Q: What does DFT (PBEsol) give for TaTe₄ (P4/mcc, #124) (+1.6% uniaxial strain along [001])?
A: The average volume per atom is 29.1 Å3/atom.
Measurements on unstrained TaTe4 (P4cc) find a volume of 28.89 Å³/atom (diffraction).

Q: What does r2SCAN meta-GGA give for Hf8Pd (I4/mmm) (at 3 GPa)?
A: The average volume per atom is 20.5 Å3/atom.

Task: estimate the HSE06 hybrid DFT result for CdHg₂Zn₂O₅ (R3m, #160).
Answer: calculated band gap Eg 0.46 eV

Q: What does PET-OMat-S (machine-learned potential) give for Sr₃SSe₂ (Immm, #71)?
A: The incompressibility is 44 GPa.

Q: What does DFT (PBEsol) give for TaTi₂Al₄ (I4/mmm, #139) (remark: without LO-TO splitting)?
A: The highest Γ-point phonon frequency is 446 cm-1.

Q: What does PET-OMat-S+D3(BJ) (machine-learned potential) give for InSbTeSSe (Pm, #6)?
A: The average volume per atom is 29.2 Å3/atom.

Q: What does HSE06+BSE give for o-HfO₂ (Pca2₁, #29) (-3% biaxial strain in the (001) plane, other dimensions held)?
A: The refractive index at λ = 589 nm from the Bethe–Salpeter equation is 2.258.
Experiment gives unstrained HfO2 (phase not stated) a refractive index of 1.95 (infrared).

Task: estimate the r2SCAN meta-GGA result for ZrVGa (P4/nmm) (on the lattice of ZrVSi) (remark: without LO-TO splitting).
Answer: highest Γ-point phonon frequency 294 cm-1

Q: What does r²SCAN+rVV10 give for TaHfS₃Se (P3m1, #156) (on the lattice of VHfS3Se) (remark: without LO-TO splitting)?
A: The highest Γ-point phonon frequency is 358 cm-1.

Task: estimate the PBEsol+DMFT result for Ti2CoAl8 (P4/mmm).
Answer: maximum long-time d-shell magnetic moment in the paramagnetic phase 0.153 μB, instantaneous d-shell moment (maximum over sites) 1.658 μB and quasiparticle mass enhancement 1.129

Q: What does r2SCAN meta-GGA give for TlGaCl₂F₄ (C2/m, #12)?
A: The static dielectric constant is 11.0.

Task: estimate the G0W0+BSE result for Ca₃WO₆ (C2/m, #12).
Answer: binding energy E_bind of the lowest momentum-direct exciton 1.383 eV, EX (lowest bright state) 4.075 eV and refractive index at λ = 589 nm from the Bethe–Salpeter equation 2.067

Task: estimate the MACE-MPA-0 (machine-learned potential) result for Mg₄Au₄Cd₃Ga (P-43m, #215).
Answer: enthalpy of formation -0.35 eV per atom

Task: estimate the r2SCAN meta-GGA result for Li5Pt (P-62m).
Answer: softest optical mode frequency at q = 0 (negative if unstable) 128.6 cm-1

Task: estimate the r²SCAN+rVV10 result for Hf₂Pt₂Se₇Te (P3m1, #156) (at 2 GPa).
Answer: softest optical mode frequency at q = 0 (negative if unstable) 21.89 cm-1

Q: What does DFT (PBEsol) give for Sr₂Sc₂O₅ (C2/m, #12) (remark: without LO-TO splitting)?
A: The highest Γ-point phonon frequency is 564 cm-1.

Task: estimate the DFT (PBEsol) result for Rb₂Na₂SeTe (P4mm, #99).
Answer: modulus of rigidity (Hill average) 10.13 GPa, VRH-averaged elastic modulus E 25.84 GPa, elastic tensor component C11 35.42 GPa, elastic tensor component C12 6.85 GPa and elastic tensor component C13 14.52 GPa

Task: estimate the AM05 result for MoNi (P4/nmm, #129) (remark: without LO-TO splitting).
Answer: highest Γ-point phonon frequency 235 cm-1

Task: estimate the r2SCAN meta-GGA result for Ni₄HgSb (C2/m, #12).
Answer: ⟨dNN⟩ (Hg site, 12-fold coordination) 2.734 Å

Q: What does PET-OMat-S (machine-learned potential) give for La4Pt2SiGe5 (Fmm2)?
A: The average volume per atom is 23.3 Å3/atom.

Q: What does BEEF-vdW give for AuIn₂AsTe₂ (I-4m2, #119)?
A: The modulus of rigidity (Hill average) is 14.47 GPa, the VRH-averaged elastic modulus E is 38.70 GPa, the elastic tensor component C11 is 60.92 GPa, the elastic tensor component C12 is 24.48 GPa, the elastic tensor component C13 is 33.39 GPa and the elastic tensor component C33 is 52.55 GPa.

Q: What does SevenNet-l3i5 (machine-learned potential) give for zinc-blende SiGe (+2.25% uniaxial strain along [110], other dimensions held)?
A: The energy difference ΔE with respect to the unstrained lattice is 4.507 meV per atom and the uniaxial normal stress (compression negative) is 2.858 GPa.

Task: estimate the HSE06 hybrid DFT result for Li₅AlO₄ (P2/m, #10).
Answer: enthalpy of formation -2.22 eV per atom

Task: estimate the DFT (PBEsol) result for Mg₂ScTaO₆ (R3, #146) (-0.75% biaxial strain in the (0001) plane) (remark: without LO-TO splitting).
Answer: highest Γ-point phonon frequency 783 cm-1

Task: estimate the DFT (PBEsol) result for RbMgRhH₆ (F-43m, #216) (remark: doubtful: two programs disagree under PBEsol).
Answer: softest optical mode frequency at q = 0 (negative if unstable) -119.4 cm-1

Task: estimate the r2SCAN meta-GGA result for SrLa₂AlC (P4/mmm, #123) (on the lattice of SrLa2AlO).
Answer: ρλ figure of merit for c-axis transport 16.91 10⁻¹⁶ Ω m²

Task: estimate the r2SCAN meta-GGA result for CaCu₂SiO₄ (I-42m, #121) (remark: doubtful).
Answer: static dielectric constant 15.1

Q: What does WC give for ilmenite-type MgTiO₃ (-1.5% uniaxial strain along [0001])?
A: The calculated band gap Eg is 3.56 eV.
In the lab, unstrained MgTiO3 (R-3) shows a band gap of 3.7 eV (298 K).

Q: What does TPSSh give for Cd₂Zn₂TeS₃ (Cm, #8)?
A: The calculated lowest direct bandgap is 1.127 eV.

Q: What does BEEF-vdW give for VRe₂ (I4/mmm, #139)?
A: The softest optical mode frequency at q = 0 (negative if unstable) is 143.3 cm-1.

Task: estimate the GAM result for AlHBr (Immm, #71) (remark: doubtful: it relaxed to a cell whose proportions differ from the given one's by over 8%; without LO-TO splitting).
Answer: highest Γ-point phonon frequency 4405 cm-1

Task: estimate the DFT (PBEsol) result for Hf2Zr2VMoNi2 (I4mm).
Answer: magnetic moment per atom 0.06 μ_B/atom